{"formula": "tetragonal Zr4AuCu", "sg": "I422", "xc": "OFR2", "volume [Å³ per atom]": 19.7}
{"formula": "cubic W3Pt", "sg": "Pm-3n", "xc": "r2SCAN meta-GGA", "volume [Å³ per atom]": 15.8}
{"formula": "orthorhombic Ta3W3Mo2", "sg": "Immm", "case": "under uniaxial strain of -2.4% in the [001] direction", "xc": "r2SCAN meta-GGA", "volume [Å³ per atom]": 16.4}
{"formula": "PdCu2Zn2", "sg": "R-3m", "xc": "PET-OMat-S (machine-learned potential)", "volume [Å³ per atom]": 13.4}
{"formula": "monoclinic SnMoS2Se2", "sg": "C2/m", "xc": "rVV10", "volume [Å³ per atom]": 23.5}
{"formula": "TiSnZrS3Se3", "sg": "R3", "xc": "SevenNet-l3i5+D3(BJ) (machine-learned potential)", "volume [Å³ per atom]": 22.4}
{"formula": "tetragonal Gd2CrO6", "sg": "I-42m", "xc": "CHGNet 0.3.0 (machine-learned potential)", "volume [Å³ per atom]": 14.4}
{"formula": "orthorhombic MoPtGa", "sg": "Cmmm", "case": "under uniaxial strain of +1% in the [100] direction", "xc": "PET-OMat-S (machine-learned potential)", "volume [Å³ per atom]": 15.5}
{"formula": "simple cubic silicon", "experiment": "Si (Fd-3m): volume 20.02 Å³/atom (298 K, diffraction)", "xc": "optB88-vdW", "volume [Å³ per atom]": 17.1}
{"formula": "ScNi", "sg": "Pm-3m", "experiment": "volume 15.94 Å³/atom (diffraction)", "xc": "PET-OMAD-S (machine-learned potential)", "volume [Å³ per atom]": 15.2}
{"formula": "monoclinic W5Mo", "sg": "C2/m", "case": "+3.6% (100) biaxial strain", "xc": "EAM (force field)", "volume [Å³ per atom]": 16.6}
{"formula": "rhombohedral Rb2K2CdBi2", "sg": "R-3m", "xc": "DFT (PBEsol)", "volume [Å³ per atom]": 47.8}
{"formula": "trigonal In2AlAs2Sb", "sg": "P-3m1", "xc": "r²SCAN+D4", "volume [Å³ per atom]": 22.7}
{"formula": "tetragonal Nb3Co", "sg": "P4/mmm", "xc": "DFT (PBEsol)", "volume [Å³ per atom]": 15.6}
{"formula": "orthorhombic FeCdSn5", "sg": "Ama2", "xc": "DFT (PBEsol)", "volume [Å³ per atom]": 23.3}
{"formula": "monoclinic CaPb3Ge2O8", "sg": "C2", "case": "under uniaxial strain of -1% in the [010] direction", "xc": "r²SCAN+SOC", "volume [Å³ per atom]": 15.2}
{"formula": "hexagonal TiCrP", "sg": "P-62m", "experiment": "volume 12.96 Å³/atom (diffraction)", "xc": "MS-B86bl", "volume [Å³ per atom]": 12.7}
{"formula": "Ta2Co", "sg": "I4/mcm", "case": "-1% biaxial strain in the (110) plane", "experiment": "unstrained Ta2Co (I4/mcm): volume 15.49 Å³/atom (diffraction)", "xc": "DFT (PBEsol)", "volume [Å³ per atom]": 14.9}
{"formula": "tetragonal Cd2HgS3", "sg": "I4/mmm", "xc": "SevenNet-l3i5 (machine-learned potential)", "volume [Å³ per atom]": 21.2}
{"formula": "La6GeAs2", "sg": "Amm2", "xc": "r2SCAN meta-GGA", "volume [Å³ per atom]": 29.1}
{"formula": "Zr3Ga3Al2", "sg": "Pmmm", "case": "+1.5% biaxial strain in the (100) plane", "xc": "DFT (PBEsol)", "volume [Å³ per atom]": 18.0}
{"formula": "tetragonal Mg6RuS6O2", "sg": "I4/mmm", "xc": "PET-OMat-S (machine-learned potential)", "volume [Å³ per atom]": 17.1}
{"formula": "triclinic C7H7IN2Se", "sg": "P-1", "case": "at 2 GPa", "xc": "HSE06+D3", "volume [Å³ per atom]": 11.5}
{"formula": "monoclinic Ba2Zn2PBiO", "sg": "Cm", "xc": "r2SCAN meta-GGA", "volume [Å³ per atom]": 24.5}
{"formula": "orthorhombic Mg3Zn2Se2Te3", "sg": "Imm2", "xc": "optPBE-vdW", "volume [Å³ per atom]": 29.8}
{"formula": "hexagonal BiSeBr (bismuth selenobromide)", "sg": "P63mc", "xc": "r²SCAN+D3(BJ)", "volume [Å³ per atom]": 31.7}
{"formula": "orthorhombic V2CoSn", "sg": "Immm", "xc": "DFT (PBEsol)", "volume [Å³ per atom]": 13.7}
{"formula": "monoclinic Y4Ag4Se3STe4", "sg": "Pm", "xc": "HSE06 hybrid DFT", "volume [Å³ per atom]": 26.9}
{"formula": "MgTaCo2", "sg": "Fm-3m", "xc": "PET-OMat-S (machine-learned potential)", "volume [Å³ per atom]": 13.7}
{"formula": "orthorhombic SrCaMgPAs", "sg": "Cmc21", "case": "+2.4% (100) biaxial strain", "xc": "DFT (PBEsol)", "volume [Å³ per atom]": 26.2}
{"formula": "trigonal Cs2LiTiCl6", "sg": "P-3m1", "xc": "DFT (PBEsol)", "volume [Å³ per atom]": 26.6}
{"formula": "α-silver gallium oxide", "sg": "R-3m", "case": "+1.5% (0001) biaxial strain", "experiment": "unstrained AgGaO2 (Pna21): volume 13.59 Å³/atom (293 K, diffraction)", "xc": "DFT (PBEsol)", "volume [Å³ per atom]": 12.2}